RbH8InN4 (P4/n) (-1.5% biaxial strain in the (001) plane) was studied in PBEsol, where its lattice constant a equals 7.477 Å, its lattice constant c equals 5.487 Å, its density equals 2.862 g/cm³, its mean distance to the nearest neighbour equals 1.242 Å, its shortest distance from H to its first shell of neighbours equals 1.028 Å and its longest distance from H to its first shell of neighbours equals 1.030 Å.
Within PBEsol, Ba<sub>2</sub>LaNbO<sub>6</sub> (C2/m, No. 12) (-1% isotropic strain within the (001) plane) is found to have a lattice constant a of 10.35 Å, a lattice constant b of 5.987 Å, a lattice constant c of 6.159 Å, a density of 6.357 g/cm³, a mean distance to the nearest neighbour of 2.171 Å and a shortest distance from O to its first shell of neighbours of 1.993 Å.
CaPbTi<sub>2</sub>O<sub>6</sub> (P4/mmm, No. 123) was studied in PBE, where its lattice constant a equals 3.925 Å, its lattice constant c equals 7.863 Å, its density equals 6.018 g/cm³ and its mean distance to the nearest neighbour equals 2.112 Å.
Within r2SCAN, RbLaS₂ (R3̄m, #166) is found to have a lattice constant a of 4.317 Å, a lattice constant c of 22.97 Å, a density of 3.876 g/cm³, a mean distance to the nearest neighbour of 3.040 Å, a shortest distance from La to its first shell of neighbours of 2.922 Å and a longest distance from La to its first shell of neighbours of 2.922 Å. As measured, it has a = 4.292, c = 22.89 Å (α-NaFeO2 type, X-ray diffraction).
Within r2SCAN, SrGaAl<sub>2</sub>As (P3m1, No. 156) is found to have a lattice constant a of 4.233 Å, a lattice constant c of 7.534 Å, a density of 4.065 g/cm³ and a mean distance to the nearest neighbour of 2.649 Å.
Within PBE, Cs2HgO2 (I4/mmm) (-2% biaxial strain in the (001) plane) is found to have a lattice constant a of 4.452 Å, a lattice constant c of 14.83 Å, a density of 5.631 g/cm³, a mean distance to the nearest neighbour of 2.391 Å, a shortest distance from O to its first shell of neighbours of 2.002 Å and a longest distance from O to its first shell of neighbours of 2.002 Å. When unstrained Cs2HgO2 (I4/mmm) is measured, a = 4.35, c = 14.51 Å (diffraction).
Within PBEsol, Rh (P6<sub>3</sub>/mmc, No. 194) is found to have a lattice constant a of 2.676 Å, a lattice constant c of 8.727 Å, a density of 12.63 g/cm³ and a mean distance to the nearest neighbour of 2.673 Å. As measured, Rh (Fm-3m) has a density of 12.41 g/cm³ (wrought metal).
Within PBE, BaPbOS (R3m, No. 160) (+2% [0001] uniaxial strain) is found to have a lattice constant a of 4.099 Å, a lattice constant c of 20.88 Å, a density of 6.439 g/cm³, a mean distance to the nearest neighbour of 2.764 Å, a shortest distance from Pb to its first shell of neighbours of 2.878 Å and a longest distance from Pb to its first shell of neighbours of 2.981 Å.
Fe<sub>5</sub>Pt<sub>3</sub>Ni<sub>4</sub> (Pm, No. 6) (+2.4% isotropic strain within the (001) plane) was studied in PBEsol, where its lattice constant a equals 5.271 Å, its lattice constant b equals 3.717 Å, its lattice constant c equals 8.031 Å, its density equals 12.21 g/cm³, its mean distance to the nearest neighbour equals 2.526 Å and its shortest distance from Fe to its first shell of neighbours equals 2.471 Å.
Within PBE+D3(BJ), HfVS<sub>4</sub> (P-3m1, No. 164) is found to have a lattice constant a of 3.433 Å, a lattice constant c of 22.26 Å, a density of 5.228 g/cm³ and a mean distance to the nearest neighbour of 2.449 Å.
TiV2NbO8 (Cmmm) (-1% biaxial strain in the (001) plane) was studied in PBEsol, where its lattice constant a equals 6.448 Å, its lattice constant b equals 6.469 Å, its lattice constant c equals 5.912 Å, its density equals 4.991 g/cm³, its mean distance to the nearest neighbour equals 1.939 Å and its shortest distance from V to its first shell of neighbours equals 1.907 Å.
ordered Ga<sub>1.5</sub>Al<sub>0.5</sub>O<sub>3</sub> (Cm, No. 8) (pressurized to 4 GPa) was studied in PBE, where its lattice constant a equals 12.24 Å, its lattice constant b equals 3.036 Å, its lattice constant c equals 5.788 Å, its density equals 5.271 g/cm³, its mean distance to the nearest neighbour equals 1.842 Å and its shortest distance from Al to its first shell of neighbours equals 1.781 Å.